DFT results

DFT-HSE06 run on AgCuZnI4 in No. 82 finished: calculated VBM–CBM gap = 3.00 eV
HSE06+D3 run on CdAl2Te4 in No. 121 finished: calculated VBM–CBM gap = 2.21 eV
VASP (PBEsol with hybrid band edges) run on GaSb–GaAs alloy (45% GaAs) doped with Zn to 10^17.8 cm⁻³, grown at 450 °C, anion share 0.5 and a hydrogen partial pressure of 10^−1 bar, with a post-growth anneal at 450 °C finished: log10 of the hole concentration in cm⁻³ = 17.75, dopant supersaturation = -0.553 eV
HSE06, with the vacuum from r²SCAN+rVV10 run on TlBeAsS3 in No. 64, (001) facet finished: ionization energy I from DFT-HSE06 = 5.10 eV, hybrid-functional (HSE06) electron affinity at the most stable facet = 2.85 eV
DFT-r2SCAN run on calcite-type indium(III) borate finished: atomic volume = 10.5 Å^3/atom; vs expt.: volume = 10.36 Å³/atom (296 K, diffraction)
r²SCAN+rVV10 run on TlBa2TaO6 in No. 225 finished: net spin moment = 0.00 μB/atom
r²SCAN+rVV10 run on Zr5Te4 in No. 87, (110) facet finished: E_vac − E_F = 3.62 eV
DFT-PBE run on LaIr in Pm-3m, (100) surface finished: E_vac − E_F = 4.04 eV